Simulation summary

* Rh4Pt5Zn [P4/mmm]: PBEsol formation energy per atom -0.11 eV atom⁻¹
* YAg8 [I4/mmm]: rev-vdW-DF2 (remark: doubtful: it includes the strain energy of another functional's geometry) formation energy per atom -0.07 eV atom⁻¹
* Ba<sub>3</sub>SnN [P6<sub>3</sub>/mmc]: r²SCAN+SOC (remark: doubtful: it includes the strain energy of another functional's geometry) formation energy per atom -0.74 eV atom⁻¹
* zinc molybdate [C2/c]: MS0 (remark: doubtful: it includes the strain energy of another functional's geometry) formation energy per atom -1.83 eV atom⁻¹; vs experiment: ZnMoO4 (P-1): formation enthalpy -1139.7 kJ/mol
* MgNi<sub>2</sub>Al [Fm-3m]: BLYP (remark: doubtful: it includes the strain energy of another functional's geometry) formation energy per atom -0.47 eV atom⁻¹
* MgCoAs [Pnma]: r²SCAN-L (remark: doubtful: it includes the strain energy of another functional's geometry) formation energy per atom -0.35 eV atom⁻¹
* MgScRhZn [F-43m]: BLYP (remark: doubtful: it includes the strain energy of another functional's geometry) formation energy per atom -0.57 eV atom⁻¹
* AgAu<sub>3</sub>Sb<sub>4</sub>Te<sub>4</sub> [Cm]: PBEsol formation energy per atom -0.01 eV atom⁻¹
* Hf<sub>6</sub>P<sub>3</sub>Se<sub>4</sub>S<sub>2</sub> [C2/m]: rev-vdW-DF2 formation energy per atom -1.41 eV atom⁻¹
* Ba<sub>2</sub>LaAu [P4mm]: PBEsol formation energy per atom -0.31 eV atom⁻¹
* AlS [C2/m]: rev-vdW-DF2 formation energy per atom -0.98 eV atom⁻¹
* Ge2SbTeSe2 [Pm]: r²SCAN+rVV10 formation energy per atom -0.08 eV atom⁻¹
* rutile-type PdF2 [P42/mnm]: SevenNet-l3i5 (machine-learned potential) (remark: doubtful: it relaxed to a cell whose proportions differ from the given one's by over 8%) formation energy per atom -1.13 eV atom⁻¹; vs experiment: formation enthalpy -495 kJ/mol (at 298 K, by solution calorimetry)
* AuCuF<sub>6</sub> [P2<sub>1</sub>/c]: vdW-DF2 (remark: doubtful: it includes the strain energy of another functional's geometry) formation energy per atom -1.24 eV atom⁻¹
* In2AlGa3P4As2 [C2]: r²SCAN+SOC formation energy per atom -0.47 eV atom⁻¹
* In<sub>3</sub>Al<sub>2</sub>GaP<sub>6</sub> [Cm]: r2SCAN formation energy per atom -0.50 eV atom⁻¹
* SrAu<sub>2</sub>Ag<sub>2</sub> [I4/mmm]: optB88-vdW (remark: doubtful: it includes the strain energy of another functional's geometry) formation energy per atom -0.41 eV atom⁻¹
* NiPd<sub>5</sub>InSn [Amm2]: PBEsol formation energy per atom -0.41 eV atom⁻¹
* pyrite-type zinc peroxide: WC formation energy per atom -0.92 eV atom⁻¹; vs experiment: formation enthalpy -300 kJ/mol, or -1.04 eV/atom
* Ba<sub>3</sub>Ta<sub>2</sub>CrO<sub>9</sub> [P-3m1]: PBEsol formation energy per atom -2.92 eV atom⁻¹
* Nb<sub>4</sub>InTe<sub>4</sub>Se<sub>4</sub> [F-43m]: PBEsol formation energy per atom -0.64 eV atom⁻¹
* ordered GaTe<sub>0.5</sub>Se<sub>0.5</sub> [P2/m]: LDA formation energy per atom -0.41 eV atom⁻¹
* Sc<sub>7</sub>Sn<sub>2</sub>Te<sub>2</sub> [Imm2]: PET-OMat-S (machine-learned potential) formation energy per atom -0.72 eV atom⁻¹
* ordered ZnSe<sub>0.75</sub>Te<sub>0.25</sub> [I-42m]: HSE06 formation energy per atom -0.79 eV atom⁻¹